Simulation summary

When BiSeCl (space group P63mc) (on the lattice of BiSeBr) is calculated with HSE06+D3 (remark: without LO-TO splitting), the highest phonon wavenumber at q = 0 (without LO–TO splitting) is 209 cm^-1.

When monoclinic Hg5S2SeTe2 (space group C2/m) is calculated with DFT-r2SCAN (remark: without LO-TO splitting), the highest phonon wavenumber at q = 0 (without LO–TO splitting) is 212 cm^-1.

When GaVO4 (space group Cmcm) is calculated with r²SCAN+D3(BJ) (remark: without LO-TO splitting), the highest phonon wavenumber at q = 0 (without LO–TO splitting) is 965 cm^-1.

We ran rev-vdW-DF2 on 1T-hafnium(IV) sulfide (remark: without LO-TO splitting) and found that its highest phonon wavenumber at q = 0 (without LO–TO splitting) is 328 cm^-1. In the lab, it shows a highest zone-centre phonon of 338 cm⁻¹ (Raman at room temperature).